First-principles data

compound	space group	system	measured	theory	result
(110) zinc blende CdS surface	-	4.2 Å film	CdS (phase not stated): ionisation energy = 6.7 eV (single crystal, (110) face, 1x1 surface)	HSE06@PBE	ionization potential 6.7 eV
ZnSnO$_3$	R32, no. 155	neutral missing O atom ($\mathrm{v_{O}}$) (site 2 of 2), 40-atom cell	-	GGA-PBE	mean outward shift of the defect site's first shell of neighbours 0.018 Å; largest shift of a host atom 0.253 Å
Cd4SSeTe2	R3m	(11-20) surface, 4.4 Å film	-	HSE	calculated band gap 2.8 eV
(001) Co surface	Fm-3m, no. 225	10.4 Å film	-	GGA-PBEsol	density of states within about 0.2 eV of the Fermi level 1.142 states/eV per atom; spin polarisation near the Fermi level -73.89 %; largest spin moment on one atom 1.803 μB
TaNiAl2	I-4m2	(100) surface, 7.5 Å film	-	PET-OMat-S (machine-learned potential)	surface energy 1.8 J/m2
KLaTi2O6	P4/mmm	-	-	GGA-PBE	lattice constant a 3.931 Å; lattice constant c 7.882 Å
(001) Ti$_4$NbN$_5$ surface	Immm, no. 71	7.5 Å film	-	LDA	density of states within about 0.2 eV of the Fermi level 0.570 states/eV per atom
rock salt TlI	-	-	TlI (Pm-3m): volume = 36.99 Å³/atom (diffraction)	PET-MAD-S 1.6 (machine-learned potential)	volume 44 Å³/atom